## rhombohedral NbKO3 (R3m, No. 160)
PW91 results
calculated band gap Eg: 2.42 eV

## ZnCd2Te3 (Imm2, No. 44), ε_biax = -3% in the (010) plane
PET-MAD-S 1.6 (machine-learned potential) results
softest optical mode frequency at q = 0 (negative if unstable): 36.69 1/cm

## 24R-SiC (R3m, No. 160)
PET-MAD-S 1.6 (machine-learned potential) results
average volume per atom: 10.3 Å³/atom
observed: volume = 10.37 Å³/atom (24-layer polytype, diffraction)

## FeSi-type OsSi (P2_13, No. 198), ε_biax = -2% in the (111) plane
DFT-PBEsol results
average volume per atom: 13.0 Å³/atom
observed: unstrained OsSi (P213): volume = 13.22 Å³/atom (diffraction)

## zinc-blende BP (F-43m, No. 216), ε_biax = +2.25% in the (001) plane
DFT-PBE results
static dielectric constant: 9.3
observed: unstrained BP (F-43m): static permittivity = 11

## GeSc2SeTe3 (Imm2, No. 44)
DFT-HSE06 results
calculated band gap Eg: 0.94 eV

## Sn2InCu3Ag2 (Pm, No. 6)
MACE-MPA-0 (machine-learned potential) results
bulk modulus B0: 60 GPa

## Cu2AgPt (P2/m, No. 10)
DFT-PBEsol results
ΔEf: 0.00 eV per atom

## BaCaW2S6 (P4/mmm)
SevenNet-l3i5 (machine-learned potential) results
Voigt–Reuss–Hill shear modulus: 23.80 GPa
Young's modulus (Voigt–Reuss–Hill average): 65.95 GPa
C11: 160.0 GPa
C12: 80.53 GPa
C13: 66.77 GPa
C33: 124.7 GPa

## EuSiN2 (P3m1, No. 156)
r2SCAN+rVV10 results
remark: doubtful
density of states within about 0.2 eV of the Fermi energy: 0.247 states/eV per atom
degree of spin polarisation around EF: 85.11 %

## GaTe, 2D slab, ΔL/L0 = +3% along the in-plane direction orthogonal to a shortest lattice vector, other dimensions clamped
DFT-HSE06 results
valence band maximum below the vacuum level: 5.67 eV

## NiCo2CrB4 (Pm, No. 6)
DFT-PBEsol results
mean distance d_avg of the 7 nearest atoms from the Cr site: 2.141 Å

## ordered SnS0.25Se0.75 (Pm, No. 6)
PBE0 results
calculated band gap Eg: 1.72 eV
observed: SnS0.25Se0.75 (alloy, Pnma): band gap = 0.94 eV (300 K)

## NiMoTi2Si4 (Pm, No. 6)
DFT-PBEsol results
shortest bond length from Ti to its first coordination sphere: 2.502 Å
maximum first-shell bond length around titanium: 2.795 Å

## MgSb2O6 (Cmmm)
DFT-PBE results
average volume per atom: 11.8 Å³/atom
observed: MgSb2O6 (P42/mnm): volume = 10.97 Å³/atom (diffraction)

## GeBiSbS4 (R3m, No. 160)
MACE-MPA-0 (machine-learned potential) results
remark: doubtful: it includes the strain energy of another functional's geometry
ΔEf: -0.22 eV per atom

## β-GaS, ε_biax = +1.6% in the (0001) plane
DFT-PBE results
calculated band gap Eg: 1.27 eV
observed: unstrained GaS (P63/mmc): band gap = 2.5 eV

## SnTi2O6 (C222, No. 21)
rigid-ion Morse (force field) results
average volume per atom: 20.7 Å³/atom

## WTiSi4 (F222, No. 22)
DFT-r2SCAN results
ΔEf: -0.40 eV per atom

## MnCo4O5 (P3m1)
PBE+U results
average volume per atom: 12.6 Å³/atom

## B2 RuNb (Pm-3m, No. 221)
optB88-vdW results
density of states within about 0.2 eV of the Fermi energy: 1.609 states/eV per atom
average vF: 3.094 10⁵ m/s

## MoW2Ta2N5 (P3m1, No. 156)
TPSS results
remark: doubtful: it includes the strain energy of another functional's geometry
ΔEf: -0.55 eV per atom

## TiNb2N3 (C2/m), +1.5% biaxial strain in the (001) plane
DFT-PBE results
density of states within about 0.4 eV of the Fermi energy: 0.452 states/eV per atom

## Ge2InSbTe5 (Cm, No. 8), ε_biax = +3% in the (100) plane
DFT-PBE results
remark: doubtful: the k-points may have missed a band edge, or a crossing of bands
effective mass of electrons: 0.30 m0